Calculated properties

When GdGa<sub>2</sub>Sb [P4/mmm, No. 123] is calculated with DFT-r2SCAN, the cell volume per atom is 22.1 Å³ per atom.

Measurements on Hf5Ga3 (P63/mcm) find a volume of 19.48 Å³/atom (diffraction). We ran DFT-PBEsol on Hf<sub>5</sub>Ga<sub>3</sub> [P6<sub>3</sub>/mcm, No. 193] and found that its cell volume per atom is 19.2 Å³ per atom.

When Mg3S2Se [P63mc] (at 2 GPa) is calculated with TM, the cell volume per atom is 22.7 Å³ per atom.

When Sr4Al5Si [Amm2] is calculated with DFT-PBEsol, the cell volume per atom is 28.1 Å³ per atom.

In experiments on unstrained YbAsO4 (I41/amd), the volume is 12.64 Å³/atom (293 K, diffraction). We ran DFT-r2SCAN on zircon-type ytterbium orthoarsenate (+1.5% uniaxial deformation along [001]) and found that its cell volume per atom is 12.6 Å³ per atom.

We ran DFT-PBEsol on La<sub>4</sub>RhAu<sub>2</sub>In [R-3m, No. 166] and found that its cell volume per atom is 25.6 Å³ per atom.

We ran DFT-r2SCAN on CsAlCl<sub>2</sub>Br<sub>2</sub> [R3m, No. 160] and found that its cell volume per atom is 30.8 Å³ per atom.

When Cu<sub>4</sub>ZnPb [P-1, No. 2] is calculated with DFT-r2SCAN, the cell volume per atom is 14.8 Å³ per atom.

We ran DFT-PBEsol on Ti<sub>5</sub>Co<sub>2</sub> [C2/c, No. 15] (at 5 gigapascals) and found that its cell volume per atom is 14.2 Å³ per atom.

We ran SevenNet-0 (machine-learned potential) on GaAlAs<sub>2</sub> [P3m1, No. 156] and found that its cell volume per atom is 23.7 Å³ per atom.

We ran rVV10 on C<sub>6</sub>H<sub>12</sub>Cl<sub>2</sub>HgN<sub>4</sub>S<sub>3</sub> [P-1, No. 2] (remark: doubtful: the cell isn't fully relaxed) and found that its cell volume per atom is 12.0 Å³ per atom.

Measurements on SiO2 (P3221) find a volume of 12.56 Å³/atom (298 K, diffraction). When α-quartz silicon(IV) oxide is calculated with DFT (LDA), the cell volume per atom is 12.2 Å³ per atom.

We ran DFT-PBEsol on Ti<sub>4</sub>Rh<sub>4</sub>As<sub>3</sub>P [Pm, No. 6] and found that its cell volume per atom is 14.4 Å³ per atom.

When Mo4SSe3Te4 [Cm] (at 8 GPa) is calculated with r2SCAN+rVV10, the cell volume per atom is 20.3 Å³ per atom.

When La<sub>4</sub>Pb<sub>2</sub>O [I4/mmm, No. 139] is calculated with DFT-r2SCAN, the cell volume per atom is 30.4 Å³ per atom.

We ran MACE-MPA-0 (machine-learned potential) on In<sub>3</sub>Ga<sub>2</sub>N<sub>5</sub> [I-4m2, No. 119] and found that its cell volume per atom is 14.2 Å³ per atom.

We ran DFT-HSE06 on Y<sub>3</sub>Sc<sub>3</sub>AsS<sub>5</sub> [Cm, No. 8] and found that its cell volume per atom is 19.7 Å³ per atom.

When MgSn<sub>3</sub>S<sub>2</sub>Se<sub>2</sub> [R-3m, No. 166] is calculated with SevenNet-l3i5 (machine-learned potential), the cell volume per atom is 24.4 Å³ per atom.

In experiments on SiS2 (I-42d), the volume is 21.34 Å³/atom (diffraction). We ran r2SCAN+D4 on SiS2 [P6322] and found that its cell volume per atom is 27.8 Å³ per atom.

When NbZr<sub>2</sub>Ru<sub>4</sub>Ge<sub>2</sub>Si<sub>2</sub> [Immm, No. 71] is calculated with HISS, the cell volume per atom is 15.4 Å³ per atom.

When Ba<sub>2</sub>PtCu [R3m, No. 160] ((0001)-plane biaxial strain: -1.5%) is calculated with r2SCAN+SOC, the cell volume per atom is 36.0 Å³ per atom.

When TiSn3S6Te2 [P3m1] is calculated with r2SCAN+D3(BJ), the cell volume per atom is 24.2 Å³ per atom.

When AlBN<sub>2</sub> [R3m, No. 160] is calculated with DFT-PBEsol, the cell volume per atom is 8.2 Å³ per atom.

When Mg2Zn5STe6 [Cm] is calculated with DFT-PBEsol, the cell volume per atom is 28.0 Å³ per atom.